Q: What does LDA give for monoclinic PdPtIr2Si4 (space group Pm, monoclinic) (remark: doubtful: it includes the strain energy of another functional's geometry)?
A: The formation enthalpy is -0.76 eV per atom.

Q: What does r²SCAN give for cubic PbHfSr2O6 (space group Fm-3m, cubic)?
A: The lowest zone-centre optic mode frequency (negative when imaginary) is -185.3 1/cm.

Task: estimate the PBE result for Ta2WPtSi4 (space group Pm) (-1.5% uniaxial strain along [010]).
Answer: V/N 15.2 Å^3/atom

Q: What does PBEsol give for rhombohedral AlScO3 (space group R3c, rhombohedral) (-0.8% biaxial strain in the (0001) plane)?
A: The E_strained − E_unstrained is 1.987 meV/atom and the average in-plane stress (tensile positive) is -3.942 GPa.

Q: What does HSE06@PBE give for GeSi2O6 (space group C2) (-3% biaxial strain in the (001) plane)?
A: The calculated minimum direct band gap is 6.896 eV.

Task: estimate the PBEsol result for monoclinic Ti3GeO8 (space group P2, monoclinic).
Answer: formation enthalpy -2.78 eV per atom

Task: estimate the PBE result for baddeleyite-type TiO2.
Answer: V/N 10.0 Å^3/atom
In experiments on TiO2 (P21/c), the volume is 8.68 Å³/atom (diffraction).

Task: estimate the MACE-MPA-0 (machine-learned potential) result for rhombohedral PdCoPt2Si8 (space group R-3m, rhombohedral).
Answer: B0 147 GPa

Task: estimate the PBEsol result for Te-I (+2% biaxial strain in the (0001) plane).
Answer: V/N 32.5 Å^3/atom
In the lab, unstrained Te (P3121) shows a volume of 34.00 Å³/atom (diffraction).

Task: estimate the PBE result for beta-Li3PO4 (+0.8% uniaxial strain along [001]).
Answer: V/N 10.0 Å^3/atom
In experiments on unstrained Li3PO4 (Pmn21), the volume is 9.72 Å³/atom (diffraction).

Task: estimate the PBE result for tetragonal Au3Se2 (space group P4mm, tetragonal) (remark: doubtful: it includes the strain energy of another functional's geometry).
Answer: formation enthalpy 0.23 eV per atom

Q: What does AM05 give for ZnSe?
A: The V/N is 22.4 Å^3/atom.
As measured, ZnSe (F-43m) has a volume of 22.55 Å³/atom (diffraction).